{"compound": "Cu3AsS3Se", "space_group": "Cm", "system": "-1.5% biaxial strain in the (010) plane", "method": "r2SCAN", "volume per atom [Å³/atom]": 18.6}
{"compound": "Fe2PdNi9", "space_group": "P4/mmm", "method": "PBEsol", "volume per atom [Å³/atom]": 10.9}
{"compound": "Ba3Ta2CrO9", "space_group": "P-3m1", "system": "+2% uniaxial strain along [0001]", "method": "MACE-MPA-0 (machine-learned potential)", "volume per atom [Å³/atom]": 14.4}
{"compound": "NbAg2", "space_group": "Immm", "method": "MACE-MPA-0 (machine-learned potential)", "volume per atom [Å³/atom]": 17.6}
{"compound": "Mg3Cu4Al", "space_group": "I4/mmm", "method": "r2SCAN", "volume per atom [Å³/atom]": 14.5}
{"compound": "B4NP2As", "space_group": "P3m1", "system": "at 10 GPa", "method": "SG4", "volume per atom [Å³/atom]": 10.1}
{"compound": "C9H8ClNO3", "space_group": "P-1", "system": "at 3 GPa", "method": "r²SCAN+D3(BJ)", "volume per atom [Å³/atom]": 8.9, "expt.": "C9H8ClNO3 (P-1) at ambient pressure: volume 10.76 Å³/atom (120 K, diffraction)"}
{"compound": "Cu4NiAl5", "space_group": "P4/mmm", "method": "vdW-DF-C09", "volume per atom [Å³/atom]": 12.8}
{"compound": "HfSn4S8Se2", "space_group": "C2/m", "system": "-3% biaxial strain in the (001) plane", "method": "rev-vdW-DF2", "volume per atom [Å³/atom]": 23.0}
{"compound": "Mg4PbP2Sb2", "space_group": "P4/mmm", "method": "r2SCAN", "volume per atom [Å³/atom]": 26.8}
{"compound": "Fe3Ni5", "space_group": "R-3m", "system": "at 5 GPa", "method": "r2SCAN", "volume per atom [Å³/atom]": 10.8}
{"compound": "In5GaAs2Sb4", "space_group": "Pm", "system": "+0.5% uniaxial strain along [010]", "method": "PET-OMAD-S (machine-learned potential)", "volume per atom [Å³/atom]": 25.0}